Calculations on ordered GaAs₀.₇₅Sb₀.₂₅ (R3m, no. 160) with GFN1-xTB (tight binding) yield a volume of 25 Å³/atom. Calculations on BaSrScAsO6 (F-43m) with LDA yield a volume of 12 Å³/atom. Calculations on MgBa₂O₃ (Immm, no. 71) with r²SCAN+D4 yield a volume of 17 Å³/atom. Experimentally, SiBr4 (P21/c) has a volume of 33.91 Å³/atom (147 K, diffraction). With rVV10, we obtain for SiBr4 (I-42m) a volume of 33 Å³/atom. With MACE-MPA-0 (machine-learned potential), we obtain for Cu₆PdGe (P6̄m2, no. 187) a volume of 13 Å³/atom. As measured, unstrained HgSe (F-43m) has a volume of 28.15 Å³/atom (diffraction). With LDA, we obtain for HgSe (Pnma) (-1.5% biaxial strain in the (100) plane) a volume of 25 Å³/atom. Calculations on Zr₃SiO (Cmcm, no. 63) with GGA-PBEsol yield a volume of 16 Å³/atom. With PET-OMat-S (machine-learned potential), we obtain for KAgC2 (P4/mmm) (-1.5% biaxial strain in the (110) plane) a volume of 25 Å³/atom. Calculations on Al₄AgZnAu₄Sr₂ (C2/m, no. 12) with HSE yield a volume of 21 Å³/atom. Calculations on ordered Ga₁.₅Al₀.₅O₃ (R3̄, no. 148) with MACE-MPA-0 (machine-learned potential) yield a volume of 10 Å³/atom. With PBEsol+SOC, we obtain for GaRhTi (P6₃/mmc, no. 194) a volume of 14 Å³/atom. Experiment gives BiNbO4 (P-1) a volume of 13.55 Å³/atom (diffraction). With HSE, we obtain for BiNbO4 (C2) (remark: doubtful: two programs disagree under PBEsol) a volume of 15 Å³/atom. Calculations on CsVOBr3Cl (P1) with HSE yield a volume of 34 Å³/atom. With r²SCAN, we obtain for ordered AlP₀.₇₅As₀.₂₅ (R3m, no. 160) (-1.5% biaxial strain in the (0001) plane) a volume of 21 Å³/atom. With r²SCAN, we obtain for ZnCoSi (P2₁/m, no. 11) a volume of 13 Å³/atom. With r²SCAN, we obtain for MoTaCN (Pmm2, no. 25) a volume of 11 Å³/atom.